Calculated properties

Mn3Sb, (111)-oriented film, ~9 Å thick, outermost Mn replaced by Fe by HSE06 => calculated electronic band gap 0.0 eV
VPt3 in P63/mmc, hexagonal, (0001) face, thickness t = 4.5 Å by r2SCAN => calculated electronic band gap 0.0 eV
Be3ZnO4 in I-42m, tetragonal by r2SCAN => calculated electronic band gap 5.2 eV
VNiGe in Pnma, orthorhombic, (010) face, thickness t = 7.2 Å by HSE06 => calculated electronic band gap 0.0 eV
VIr2Zn in P4/mmm, tetragonal, (110) face, thickness t = 3.9 Å by HSEsol => calculated electronic band gap 0.0 eV
MgLa2SiO6 in I4/m, tetragonal, (100) face, thickness t = 10.7 Å by HSE06 => calculated electronic band gap 5.1 eV
DyY2PdIn5 in Amm2, orthorhombic by PBEsol => calculated electronic band gap 0.0 eV
Al2Te3 in Cc, monoclinic, (010) face, thickness t = 12.7 Å by rev-vdW-DF2 => calculated electronic band gap 1.1 eV [lab value: bulk Al2Te3 (hexagonal, P63mc): band gap = 2.3 eV]
Ba2MgH6 in Fm-3m, cubic, (111) face, thickness t = 9.2 Å by HSE06 => calculated electronic band gap 3.6 eV
MgPdGa in P-62m, (10-10) surface, 14.9 Å film by HSEsol => calculated electronic band gap 0.0 eV
PtSbAs in P213, cubic, (001) face, thickness t = 6.2 Å by GW (G0W0@r2SCAN) => calculated electronic band gap 0.9 eV
Sr2Mg2GaSn in Pmc21, orthorhombic by HSEsol => calculated electronic band gap 0.0 eV
Cs2GeI4 in I4/mmm, tetragonal, (100) face, thickness t = 11.6 Å by r2SCAN => calculated electronic band gap 1.2 eV
β-KBH4, (001) face, thickness t = 9.8 Å by PBEsol => calculated electronic band gap 5.7 eV
RuNi5 in Pmmn, (001) surface, 10.0 Å film by HISS => calculated electronic band gap 0.0 eV
ZnCd3Hg2S4Se2 in P1, triclinic by PBEsol+D3(BJ) => calculated electronic band gap 0.2 eV
Ta2Se in P4/nmm, tetragonal, two-dimensional (2D) nanosheet, 2L by HSE06+D3(BJ) => calculated electronic band gap 0.0 eV [lab value: bulk Ta2Se (P4/nmm): band gap = 0 eV (a metal, no gap)]
BiGaO3 in R-3, rhombohedral, (11-20) face, thickness t = 5.2 Å by HISS => calculated electronic band gap 5.0 eV
Ti3Ru2Pt in P4/mmm, tetragonal, (101) face, thickness t = 8.8 Å by HISS => calculated electronic band gap 0.0 eV
SrAgZn2In in Imm2, (100) surface, 6.5 Å film by HSE06 => calculated electronic band gap 0.0 eV
SrLaAuGe in F-43m, cubic by HISS+SOC => calculated electronic band gap 0.0 eV
MgHfZrAg, (110) film, about 9 Å thick, with Zn for the outermost Ag by PBEsol => calculated electronic band gap 0.0 eV
Fr2KCl3 in P-3m1, trigonal by HSE06 => calculated electronic band gap 5.6 eV
Ca4Pd2N in I4/mmm, tetragonal, (100) face, thickness t = 11.7 Å by HSE06 => calculated electronic band gap 0.0 eV